DFT results

When PaIr3 in Pm-3m is calculated with r²SCAN, the volume is 16.8 Å^3/atom. Measurements on it find a volume of 16.57 Å³/atom (diffraction).